Task: estimate the PBEsol+D3(BJ) result for Al$_{3}$AsSb$_{2}$ (space group I$\bar{4}$m2).
Answer: mean atomic volume 26.6 A^3/atom

Q: What does r2SCAN give for orthorhombic strontium tin oxide (space group Pnma)?
A: The mean atomic volume is 13.3 A^3/atom.
Measurements on SrSnO3 (Pnma) find a volume of 13.07 Å³/atom (diffraction).

Task: estimate the PBE result for NiCo$_{2}$Fe$_{3}$ (space group P$\bar{3}$m1).
Answer: mean atomic volume 11.5 A^3/atom

Q: What does PBEsol give for Ga$_{2}$NbTi (space group Pmmm) (-1.5% equibiaxial strain in (001))?
A: The mean atomic volume is 15.2 A^3/atom.

Task: estimate the PBE result for Nb$_{5}$ZrN$_{6}$ (space group R32) (under an applied pressure of 6 GPa).
Answer: mean atomic volume 10.9 A^3/atom

Q: What does optB88-vdW give for lithium metaaluminate (space group R3m)?
A: The mean atomic volume is 9.2 A^3/atom.
Measurements on LiAlO2 (P41212) find a volume of 10.43 Å³/atom (345 K, diffraction).

Q: What does PBEsol give for Ga$_{6}$Ir$_{6}$Mg (space group P6/mmm) (under an applied pressure of 8 GPa)?
A: The mean atomic volume is 15.1 A^3/atom.

Q: What does r2SCAN give for Co$_{6}$LiP$_{4}$ (space group P$\bar{6}$m2)?
A: The mean atomic volume is 10.9 A^3/atom.